DFT results

Formula & Space group & Case & Functional & Remark & Atomic volume [Å³ per atom] & experiment \\
\hline
magnetite (Fe3O4) & Fd-3m & -1.2% biaxial strain in the (001) plane & SevenNet-0 (machine-learned potential) & not the ground state & 11 & unstrained Fe3O4 (Fd-3m): volume 10.56 Å³/atom (diffraction) \\
Cs6NiCdO2 & P-6m2 & - & MACE-MPA-0 (machine-learned potential) & - & 49 & - \\